Formula & Symmetry & Case & Method & Remark & Theoretical min. direct gap [eV] & expt. \\
\hline
In$_{3}$NP$_{2}$ & P3m1, #156 & (11$\bar{2}$0) facet, thickness t = 5.9 Å & DFT (r2SCAN) & - & 0.961 & - \\
MgLiBi & F$\bar{4}$3m, #216 & (1 1 0) facet, thickness t = 9.2 Å & PBE+D3(BJ) & doubtful: the cells may differ in a second way, such as a distortion that only some of them made, so their differences needn't come from the stated change & 0.760 & bulk MgLiBi (antifluorite type, F-43m): band gap = 0.4 eV \\
WZ InP & - & (10$\bar{1}$0) facet, thickness t = 7.3 Å & DFT (PBEsol) & - & 1.233 & InP (P63mc): band gap = 1.42 eV (nanostructure, 300 K, photoluminescence) \\
SnGeSSe & Pmc2$_{1}$, #26 & - & GLLB-SC & - & 1.157 & - \\
SnSi$_{3}$ & C2/m, #12 & - & DFT (PBEsol) & doubtful: the gap is so narrow that the bands may be crossed or inverted & 0.248 & - \\
Ge$_{2}$CO$_{2}$ & I$\bar{4}$m2, #119 & freestanding sheet, 5-layer & r2SCAN+D3(BJ) & - & 2.024 & - \\
MgSiAs2 & - & (11-20) film, about 10 Å thick (on the ordered crystal's own axes), with Bi for the outermost As & hybrid DFT (HSE06) & - & 0.745 & - \\
HfZrS4 & P21/m & sheet, 2 layers & r2SCAN+rVV10 & - & 1.344 & - \\
orthorhombic PdS$_{2}$ & - & (0 1 0) facet, thickness t = 8.4 Å & DFT (PBE) & doubtful: the gap is so narrow that the bands may be crossed or inverted & 0.503 & - \\
CdI2-type HfSe$_{2}$ & - & freestanding sheet, 4-layer & DFT (PBE) & - & 1.381 & bulk HfSe2 (1T, P-3m1): smallest direct gap = 2.02 eV (reflectivity) \\
Pb$_{2}$SeTe & P$\bar{1}$, #2 & - & DFT (LDA) & - & 0.533 & PbSe0.5Te0.5 (alloy, Fm-3m): band gap = 0.3 eV (300 K, optical gap) \\
MgZnO$_{2}$ & R$\bar{3}$m, #166 & (11$\bar{2}$0) facet, thickness t = 7.6 Å & DFT (PBE) & - & 0.751 & MgZnO2 (alloy, P63mc): band gap = 4.5 eV (film) \\
AuAlC$_{2}$N$_{4}$ & C2/m, #12 & (0 1 0) facet, thickness t = 6.3 Å & DFT (PBE) & - & 3.553 & - \\
InGaAlAs$_{3}$ & P3m1, #156 & (11$\bar{2}$0) facet, thickness t = 6.1 Å & HSE06@PBE & - & 1.218 & - \\
orthorhombic GeS & Pnma & sheet, 3 layers & vdW-DF-cx & - & 1.337 & bulk GeS (Pnma): smallest direct gap = 1.6 eV (single crystal, room-temperature absorption) \\
InGa5Se6 & Cm & - & PBE+D3(BJ) & - & 0.662 & - \\